How well do first-principles methods describe H9Si3N (P-1)?

Volume. Calculations give 11.42 Å³/atom with r²SCAN+rVV10. In the lab it is 12.51 Å³/atom (diffraction).